Simulation summary

Q: What does PET-OMat-S (machine-learned potential) give for monoclinic Hf₂TiCrN₄ in P2/m?
A: The shear modulus (Hill average) is 134.3 GPa, the Young's modulus (Hill average) is 336.3 GPa, the Poisson's ratio (Hill average) is 0.252, the longitudinal speed of sound in a polycrystal is 6.325 km/s, the transverse speed of sound in a polycrystal is 3.640 km/s and the elastic Debye temperature is 549.5 K.

Task: estimate the rev-vdW-DF2 result for rhombohedral GePbCSn in R3m.
Answer: density of states within about 0.2 eV of the Fermi level 0.211 states/eV per atom and mean Fermi velocity 4.954 10⁵ m/s

Task: estimate the HSE06@PBE result for a 2D form of GeSb₂S₂Te₂ (remark: doubtful: the step to a band edge, which was taken from another method's bands, may not hold here).
Answer: electron affinity 4.77 eV

Task: estimate the PET-MAD-S 1.6 (machine-learned potential) result for rhombohedral TaNb₃VN₅ in R3m.
Answer: lowest optical phonon at the zone centre (negative if imaginary) 52.47 cm⁻¹

Q: What does DFT-PBE give for orthorhombic TaTi₂VSi₄ in Pmmm (under biaxial strain of -1.2% in the (001) plane)?
A: The longest distance from Si to its first shell of neighbours is 2.931 Å and the strain normal to the (001) plane is 1.223 %.

Task: estimate the PBE+U result for orthorhombic Co₂CrO₅ in Cmcm.
Answer: formation energy -1.47 eV/atom

Q: What does SevenNet-l3i5 (machine-learned potential) give for Ge3Sn in P-3m1 (+1.6% biaxial strain in the (0001) plane)?
A: The energy relative to the unstrained cell is 3.211 meV/atom and the mean in-plane stress, positive in tension is 1.211 GPa.

Q: What does rev-vdW-DF2 give for tetragonal CdGe₃Cu₂O₆ in P4mm?
A: The density is 5.598 g/cm³, the mean distance to the nearest neighbour is 2.037 Å, the lattice constant a is 3.791 Å, the lattice constant c is 11.42 Å and the mean distance from the Ge site to its 4 nearest neighbours is 2.150 Å.

Task: estimate the DFT-PBE result for trigonal ZrW₅N₆ in P3̄1m (uniaxially strained by +0.5% along [11̄00]).
Answer: lattice constant a 5.015 Å, lattice constant c 5.817 Å, density 14.39 g/cm³, mean distance to the nearest neighbour 2.195 Å, shortest distance from W to its first shell of neighbours 2.178 Å and longest distance from W to its first shell of neighbours 2.227 Å

Task: estimate the HSE06@PBE result for rhombohedral SrZrN₂ in R3̄m (under biaxial strain of -1.6% in the (0001) plane).
Answer: calculated smallest direct gap 1.757 eV

Task: estimate the DFT-PBEsol result for tetragonal Zr₂PbSiO₈ in I4̄.
Answer: electron effective mass 0.81 m_e

Task: estimate the GFN1-xTB (tight binding) result for monoclinic In₈P₇As in Cm (-3% biaxial strain parallel to (010), zero out-of-plane strain).
Answer: energy relative to the unstrained cell 24.40 meV/atom and mean in-plane stress, positive in tension -5.186 GPa

Task: estimate the rev-vdW-DF2 result for Ge2Ti2Te5 in P-3m1 (+1% uniaxial strain along [11-20]).
Answer: lattice constant a 3.810 Å, lattice constant c 18.47 Å, density 6.253 g/cm³, mean distance to the nearest neighbour 2.821 Å, shortest distance from Ge to its first shell of neighbours 2.917 Å and longest distance from Ge to its first shell of neighbours 3.259 Å

Q: What does DFT-r2SCAN give for ZnBi2SnO6 in R3 (+1.5% uniaxial strain along [11-20])?
A: The calculated smallest direct gap is 3.603 eV.

Task: estimate the DFT-PBE result for hexagonal cobalt(II) selenide in P6₃/mmc (uniaxially strained by -3.6% along [0001]).
Answer: density of states within about 0.2 eV of the Fermi level 0.888 states/eV per atom

Q: What does DFT-HSE06 give for InAu2Sb3 in P3m1?
A: The calculated band gap is 0.00 eV.

Q: What does r²SCAN+D3(BJ) give for monoclinic Hf₂ZrTaSe₈ in P2/m (uniaxially strained by -1% along [010])?
A: The lattice constant a is 6.402 Å, the lattice constant b is 3.642 Å, the lattice constant c is 12.42 Å, the density is 7.232 g/cm³, the mean distance to the nearest neighbour is 2.635 Å and the shortest distance from Ta to its first shell of neighbours is 2.612 Å.

Q: What does DFT (LDA) give for orthorhombic Si₇C₃Ge₄ in Imm2 (at p = 2.5 GPa)?
A: The density of states within about 0.4 eV of the Fermi level is 0.108 states/eV per atom.

Task: estimate the AM05 result for rhombohedral LaLuAl₂O₆ in R32 (remark: doubtful: it includes the strain energy of another functional's geometry).
Answer: formation energy -3.32 eV/atom

Q: What does PET-OMat-S (machine-learned potential) give for rhombohedral TaAlW₅Mo in R3m?
A: The lowest optical phonon at the zone centre (negative if imaginary) is 105.4 cm⁻¹.

Q: What does MACE-MPA-0 (machine-learned potential) give for ZrHfN2 in P4/mmm (on the lattice of ZrTiN2)?
A: The bulk modulus is 397 GPa.

Experimentally, unstrained BaTiO3 (Pm-3m) has a band gap of 3.41 eV (thermal gap from high-temperature equilibrium conductivity (above 600 C), conductivity minimum vs PO2).
Q: What does PBE0 give for cubic BaTiO3 in Pm-3m (-0.5% uniaxial strain along [110])?
A: The calculated band gap is 3.87 eV.

Q: What does DFT-PBEsol give for trigonal BaAlSiH in P3m1 (under biaxial strain of +2% in the (101̄0) plane)?
A: The energy relative to the unstrained cell is 4.799 meV/atom and the mean in-plane stress, positive in tension is 1.975 GPa.

Experimentally, unstrained Al2O3 (corundum, R-3c) has a highest zone-centre phonon of 751 cm⁻¹ (ceramic, Raman backscattering).
Q: What does rigid-ion Morse (force field) give for theta-Al2O3 in C2/m (+1% uniaxial strain along [010], other dimensions held) (remark: without LO-TO splitting)?
A: The highest zone-center phonon is 924 cm-1.

Q: What does SevenNet-l3i5 (machine-learned potential) give for tetragonal Fe₅Co₂Pt₂Ni in P4/mmm (remark: doubtful: it relaxed to a cell whose proportions differ from the given one's by over 8%)?
A: The elastic constant C44 is 69.17 GPa, the Poisson's ratio (Hill average) is 0.291, the longitudinal speed of sound in a polycrystal is 3.878 km/s, the transverse speed of sound in a polycrystal is 2.105 km/s and the elastic Debye temperature is 302.7 K.

Q: What does DFT-PBE give for hcp cadmium (at p = 6 GPa)?
A: The density of states within about 0.2 eV of the Fermi level is 0.196 states/eV per atom and the mean Fermi velocity is 14.29 10⁵ m/s.

Task: estimate the PBE+D3(BJ) result for In3GaSe2S2 in R3m (remark: doubtful).
Answer: hole mass (harmonic mean over directions) 0.342 m_e

When NaF (Fm-3m) is measured, the volume is 12.49 Å³/atom (341 K, diffraction).
Q: What does DFT-PBEsol give for rock-salt NaF in Fm-3m?
A: The volume is 12.4 Å³/atom.

Q: What does DFT-r2SCAN give for monoclinic HfTaC₂ in Cm (-3% biaxial strain parallel to (001), zero out-of-plane strain)?
A: The density of states within about 0.4 eV of the Fermi level is 0.231 states/eV per atom and the mean in-plane stress, positive in tension is -26.48 GPa.

Q: What does DFT-PBE give for rhombohedral Ti₃C₂ in R3m (under biaxial strain of +2% in the (0001) plane)?
A: The density of states within about 0.2 eV of the Fermi level is 0.456 states/eV per atom, the energy relative to the unstrained cell is 12.25 meV/atom and the mean in-plane stress, positive in tension is 7.998 GPa.

In the lab, Sc2O3 (Ia-3) shows a formation enthalpy of -3.9523 eV/atom (298 K).
Q: What does DFT-PBE give for rhombohedral scandium oxide in R3̄c (remark: doubtful: it includes the strain energy of another functional's geometry)?
A: The formation energy is -3.50 eV/atom.

Task: estimate the DFT-r2SCAN result for rhombohedral Ge₅SiC₂ in R3m (under biaxial strain of +1% in the (0001) plane).
Answer: calculated band gap 0.00 eV